{"compound": "FeGa2Ir2PdTi2", "space_group": "P-4m2", "method": "vdW-DF-cx", "near-Fermi-level density of states (DOS, window half-width ≈ 0.4 eV) [states/eV per atom]": 0.439}
{"compound": "AgSi2SrZn", "space_group": "I-4m2", "system": "(100) facet, 6.4 Å thin film", "method": "DFT (PBEsol)", "work function φ [eV]": 3.8}
{"compound": "CaPbSr", "space_group": "Pnma", "system": "Sn substitutional on Pb, site fraction 1/8", "method": "HSE06 hybrid DFT", "calculated largest E_g near the Fermi energy [eV]": 0.655, "calculated energy of the lowest unoccupied state relative to the highest occupied state [eV]": 0.655}
{"compound": "In2SSe3Zn", "space_group": "Cm", "method": "DFT (PBEsol)", "polycrystalline longitudinal sound velocity [km s⁻¹]": 3.602, "v_t (polycrystal) [km s⁻¹]": 2.000, "Debye temperature Θ_D from the average sound velocity [K]": 224.5}
{"compound": "Ag3Ba2GeIn3Li", "space_group": "P-4m2", "method": "PET-OMat-S (machine-learned potential)", "remark": "doubtful: it relaxed to a cell whose proportions differ from the given one's by over 8%", "maximum zone-centre vibrational frequency of the computational cell [cm⁻¹]": 294.7, "alloy formation enthalpy from the P-4m2 parent compounds Ba2LiAg3In4 and Ba2LiAg3Ge4 [meV per atom]": 21.07}
{"compound": "Pb3S2Se", "space_group": "C2/c", "system": "(010) facet, 12.7 Å thin film", "method": "GAM", "electron affinity (EA) [eV]": 3.3}
{"compound": "L12 MnNi3", "space_group": "Pm-3m", "method": "PBEsol+DMFT", "largest paramagnetic-state d-shell local moment at long times [μ_B]": 3.439, "highest instantaneous on-site magnetic moment of the d electrons [μ_B]": 3.619}
{"compound": "CuLa2Si", "space_group": "R3m", "system": "(11-20) facet, 6.3 Å thin film", "method": "HSE06 hybrid DFT", "work function φ [eV]": 3.0}
{"compound": "Ge7Ru3", "space_group": "Im-3m", "system": "neutral missing Ge atom (4-fold site), simulation box of 40 atoms", "method": "r2SCAN meta-GGA", "avg. 1NN radial relaxation around the defect (+ outward, − inward) [Å]": 0.056, "max. displacement of host atoms [Å]": 0.119}
{"compound": "Hf5SSe9", "space_group": "P3m1", "system": "neutral missing Se atom (site 5 of 9), 45-atom supercell, elemental reference states", "method": "r2SCAN+D3(BJ)-ATM", "formation energy [eV]": 4.1}
{"compound": "Zn3S2Te", "space_group": "Imm2", "system": "(010) surface, 11.9 Å film", "method": "HSE06 hybrid DFT", "mean nearest-neighbor separation [Å]": 2.365, "film thickness t from the outermost nuclear positions [Å]": 10.28, "smallest interatomic separation [Å]": 2.289}
{"compound": "Cs2F6V", "space_group": "Fm-3m", "system": "Sb substitutional on vanadium, site fraction 1/4", "method": "BEEF-vdW", "net spin magnetic moment per cell [μ_B]": 4, "maximum local spin moment [μ_B]": 1.254}
{"compound": "In2PdSc", "space_group": "Cmcm", "method": "MACE-MPA-0 (machine-learned potential)", "remark": "without LO-TO splitting", "highest Γ-point phonon frequency [cm⁻¹]": 174}
{"compound": "La2O12W3", "space_group": "C2/c", "system": "Cu substitutional on W (4-fold site), site fraction 1/6", "method": "DFT (PBEsol)", "net spin magnetic moment per cell [μ_B]": 1, "maximum local spin moment [μ_B]": 0.534}
{"compound": "LiN2U", "space_group": "I4_1/amd", "system": "(001) facet, 5.5 Å thin film", "method": "DFT (PBEsol)", "near-Fermi-level density of states (DOS, window half-width ≈ 0.2 eV) [states/eV per atom]": 1.283, "near-E_F spin polarization [%]": 98.33, "maximum local spin moment [μ_B]": 0.814}
{"compound": "Ta8Mo", "space_group": "I4/mmm", "system": "neutral H interstitial, 27-atom cell", "method": "rev-vdW-DF2", "near-Fermi-level density of states (DOS, window half-width ≈ 0.4 eV) [states/eV per atom]": 1.101}
{"compound": "Co2Ni4Pd", "space_group": "R3m", "system": "(11-20) facet, 3.8 Å thin film", "method": "r2SCAN meta-GGA", "near-Fermi-level density of states (DOS, window half-width ≈ 0.2 eV) [states/eV per atom]": 0.920, "near-E_F spin polarization [%]": -68.09, "maximum local spin moment [μ_B]": 2.082}
{"compound": "Ba2CdO6Te", "space_group": "Fm-3m", "method": "HSE06 hybrid DFT", "calculated largest E_g near the Fermi energy [eV]": 2.869, "calculated energy of the lowest unoccupied state relative to the highest occupied state [eV]": 2.869, "expt.": "Ba2CdO6Te (I4/m): band gap = 3.3 eV (powder, diffuse reflectance)"}
{"compound": "La3Pt2RhSn3", "space_group": "P-62m", "method": "DFT (PBEsol)", "elastic tensor component C33 [GPa]": 172.3, "elastic tensor component C44 [GPa]": 56.50, "ν_H": 0.297, "polycrystalline longitudinal sound velocity [km s⁻¹]": 4.116, "v_t (polycrystal) [km s⁻¹]": 2.211, "Debye temperature Θ_D from the average sound velocity [K]": 259.0}
{"compound": "HfN6NbTi4", "space_group": "P4mm", "method": "DFT (PBEsol)", "near-Fermi-level density of states (DOS, window half-width ≈ 0.4 eV) [states/eV per atom]": 0.410}
{"compound": "GaMg2Ru", "space_group": "P6_3/mmc", "method": "optB88-vdW", "remark": "doubtful: it includes the strain energy of another functional's geometry", "E_f [eV per atom]": -0.2}
{"compound": "IrSiTa", "space_group": "Pnma", "system": "(001) facet, 7.3 Å thin film", "method": "HSE12s", "calculated band-gap energy [eV]": 0.0}
{"compound": "KBa4Bi3O", "space_group": "Fmmm", "system": "Eu substituting for Ba, 1 in 16", "method": "DFT (PBEsol)", "net spin magnetic moment per cell [μ_B]": 7, "maximum local spin moment [μ_B]": 6.598}
{"compound": "AgAuO4Pd2", "space_group": "P2/m", "method": "r2SCAN meta-GGA", "cell length a [Å]": 6.329, "unit-cell parameter b [Å]": 3.031, "unit cell dimension c [Å]": 6.332}